{"formula": "NiPS3", "sg": "C2/m", "case": "+2.4% strain applied along the [010] axis", "xc": "PBE+D3(BJ)", "remark": "not the ground state", "magnetic moment [Bohr magnetons per atom]": 0.39}
{"formula": "rock-salt AlN", "case": "under biaxial strain of -1.6% in the (111) plane", "xc": "PBE+D2", "mean atomic volume [Å³/atom]": 8.0, "experimental value": "unstrained AlN (P63mc): volume = 10.43 Å³/atom (diffraction)"}